RbIrSe2 in R-3m
functional: r2SCAN
calculated electronic band gap: 1.21 eV

Li3CrMo2O6 in C2/m
functional: vdW-DF-cx
remark: not the ground state; doubtful
formation energy per atom: -2.16 eV per atom

HgZn3Se2Te2 in P3m1
functional: HSE06
calculated minimum vertical band gap: 0.454 eV

AlB2-type CrB2
functional: HSE06
DOS within ~0.2 eV of E_F: 0.172 states/eV per atom
spin polarisation in the vicinity of the Fermi level: 6.61 %
largest local spin magnetic moment μ_spin: 2.477 Bohr magnetons
observed: ordered moment 0.5 μB (hexagonal C32 (AlB2-type), single crystal, for Cr, neutron scattering)

Al2CO in P-4m2, -2% biaxial strain in the (001) plane
functional: PBEsol
elastic strain energy: 6.301 meV per atom
average of the two in-plane principal stresses (tension taken as positive): -4.549 GPa

Sr2MnPbTe4 in P2/m
functional: PBEsol
formation energy per atom: -0.86 eV per atom

W2V3MoCr2 in I4mm
functional: HSE06
DOS within ~0.4 eV of E_F: 0.523 states/eV per atom
Hill shear modulus: 84.25 GPa
modulus of elasticity (Hill average): 228.7 GPa
maximum phonon frequency at Γ (simulation cell): 356.0 cm⁻¹
excess enthalpy over a mechanical mixture of P4mm WMo2Cr and P4mm WV2Cr: -33.90 meV per atom
Poisson's ratio ν_H in the Hill approximation: 0.357

cubic Hf3N4
functional: PBEsol
V/N: 10.5 Å3/atom
observed: volume 10.75 Å³/atom (diffraction)